## ZrTaNb2N4 in P4mm, tetragonal
PET-OMat-S (machine-learned potential) results
remark: without LO-TO splitting
maximum zone-center phonon frequency (no LO-TO splitting): 572 cm⁻¹

## alpha-Sn in Fd-3m, -1.5% biaxial strain in the (001) plane
MACE-MPA-0 (machine-learned potential) results
remark: without LO-TO splitting
maximum zone-center phonon frequency (no LO-TO splitting): 161 cm⁻¹
lab value: Sn (alpha-Sn, diamond structure, Fd-3m): highest zone-centre phonon 197 cm⁻¹ (film, Raman spectroscopy)

## rock-salt NaCl in Fm-3m
DFT-PBEsol results
remark: without LO-TO splitting
maximum zone-center phonon frequency (no LO-TO splitting): 171 cm⁻¹
lab value: NaCl (Fm-3m): highest zone-centre phonon 164 cm⁻¹ (film, far-infrared transmission)

## TaVMoP3 in P3m1
DFT (r2SCAN) results
remark: without LO-TO splitting
maximum zone-center phonon frequency (no LO-TO splitting): 422 cm⁻¹

## NaLaO2 in R-3m, rhombohedral
DFT-PBEsol results
remark: without LO-TO splitting
maximum zone-center phonon frequency (no LO-TO splitting): 416 cm⁻¹

## InAl2As3 in Imm2, orthorhombic
DFT-PBEsol results
remark: without LO-TO splitting
maximum zone-center phonon frequency (no LO-TO splitting): 351 cm⁻¹

## Mo3Ti in Pm-3n, cubic
DFT (r2SCAN) results
remark: without LO-TO splitting
maximum zone-center phonon frequency (no LO-TO splitting): 287 cm⁻¹

## Hf3VN4 in P4/mmm, tetragonal
DFT-PBEsol results
remark: without LO-TO splitting
maximum zone-center phonon frequency (no LO-TO splitting): 691 cm⁻¹